Benchmark for Fe(SeO3)F (P21/c)

Volume: calculated: PBE+U 13.46 Å³/atom; r2SCAN+U 12.93 Å³/atom | experiment: 12.81 Å³/atom (293 K, diffraction)